Simulation summary

crystal  symmetry  method  atomic volume [A^3/atom]  observed
HfNiPdSn  F-43m, no. 216  r2SCAN meta-GGA  16.5  -
YAuOSe  P21  r2SCAN meta-GGA  22.4  -
Au5Cu2Zn  I4/mmm, no. 139  r2SCAN meta-GGA  15.7  -
GeO6Si2  C2/c, no. 15  r2SCAN meta-GGA  14.0  -
ErSe2Tl  R-3m, no. 166  r2SCAN+rVV10  27.9  -
Br6Cs2CuPu  C2/m, no. 12  r2SCAN+U  36.2  -
Co3TeO6  R3  r2SCAN+U  10.8  Co3TeO6 (C2/c): volume 11.28 Å³/atom (292 K, diffraction)
Bi4Rh3Sr2  Fmmm, no. 69  r2SCAN+rVV10  25.3  -
Tl2SrPuS4  P2/m  r2SCAN+rVV10  27.4  -
Cu12Ge3Zn  P4/mmm, no. 123  r2SCAN meta-GGA  12.2  -
LaO8P2Rb3  P-3m1, no. 164  r2SCAN meta-GGA  17.4  -
potassium tetrathioantimonate  I-43m, no. 217  r2SCAN+rVV10  28.0  K3SbS4 (Cmc21): volume 29.12 Å³/atom (diffraction)
ordered K1.5Na0.5ThTe3  C2/m, no. 12  r2SCAN+rVV10  37.3  -
AlGaMn  P42/mmc, no. 131  r2SCAN meta-GGA  16.3  -
NbRh5Ti2  Pbam, no. 55  r2SCAN meta-GGA  14.8  -
CuGaCrO4  C2221  r2SCAN+U  10.2  -